Calculated properties

crystal & space group & system & experiment & theory & V/N [A^3/atom] \\
\hline
cubic HgSO$_{4}$ (mercuric sulfate) & F$\bar{4}$3m & - & HgSO4 (Pmn21): volume 12.65 Å³/atom (diffraction) & DFT-LDA & 24.4 \\
Ag2S & Pn-3m & - & Ag2S (P21/c): volume 18.93 Å³/atom (diffraction) & DFT-LDA & 24.3 \\
Sr2ZrRuO6 & Pmm2 & - & - & MACE-MPA-0 (machine-learned potential) & 13.8 \\
cubic Fe$_{5}$Ti$_{3}$ & Im$\bar{3}$m & - & - & DFT (PBEsol) & 11.9 \\
α-Ga$_{4}$GeO$_{8}$ & C2/m & at 3 GPa & Ga4GeO8 (C2/m) at ambient pressure: volume 10.84 Å³/atom (diffraction) & PET-MAD-S 1.6 (machine-learned potential) & 10.7 \\
face-centered cubic thallium & - & - & Tl (P63/mmc): volume 28.57 Å³/atom (297 K, diffraction) & DFT-LDA & 27.5 \\
hexagonal NaF (sodium fluoride) & P6$_{3}$/mmc & - & NaF (Fm-3m): volume 12.49 Å³/atom (341 K, diffraction) & DFT (PBEsol) & 15.2 \\
orthorhombic TaSc$_{3}$O$_{7}$ & C222$_{1}$ & - & - & DFT (PBEsol) & 11.6 \\
tetragonal TaRbCs$_{2}$O$_{8}$ & I$\bar{4}$2m & +2% biaxial strain in the (001) plane & - & SevenNet-0 (machine-learned potential) & 19.7 \\
monoclinic Al$_{5}$InAs$_{6}$ & Cm & - & - & DFT (PBE) & 24.4 \\
tetragonal SnHfSr$_{2}$O$_{6}$ & P4/mmm & - & - & DFT (PBEsol) & 13.6 \\
tetragonal AlTaO$_{4}$ (aluminum tantalate) & I$\bar{4}$m2 & - & AlTaO4 (C2/m): volume 11.73 Å³/atom (diffraction) & MACE-MPA-0+D3(BJ) (machine-learned potential) & 11.6 \\
ZrTaC2 & R-3m & - & - & optB86b-vdW & 11.9 \\
monoclinic ordered Ta$_{0.25}$Nb$_{0.75}$Se$_{2}$ & P2/m & - & - & DFT (PBEsol) & 21.3 \\
In4TeSe2S & Fmm2 & -1% biaxial strain in the (001) plane & - & DFT (PBE) & 29.7 \\
tetragonal TaAlCa$_{2}$O$_{6}$ & P4/mmm & - & - & DFT-LDA & 11.2 \\
L10 iron platinum & - & at 10 GPa & FePt (P4/mmm) at ambient pressure: volume 13.80 Å³/atom (diffraction) & DFT (PBE) & 13.4 \\
orthorhombic AlIn$_{2}$As$_{3}$ & Imm2 & - & - & revPBE & 28.2 \\
LaIn3 & Pm-3m & - & - & DFT (PBEsol) & 26.0 \\
orthorhombic ordered Ta$_{0.25}$Nb$_{0.75}$O$_{2}$ & Cmmm & +1% uniaxial strain along [001] & - & DFT (PBEsol) & 11.7 \\
GeBiInTe4 & I-4m2 & at 2 GPa & - & PET-OMAD-S (machine-learned potential) & 29.9 \\
orthorhombic GeSi$_{2}$O$_{6}$ & C222 & at 4 GPa & - & DFT (PBE) & 14.4 \\
trigonal GaIn$_{7}$Al$_{4}$N$_{12}$ & P3m1 & - & - & r2SCAN meta-GGA & 13.4 \\
body-centered cubic niobium & - & - & volume 18.07 Å³/atom (diffraction) & DFT (PBEsol) & 17.5 \\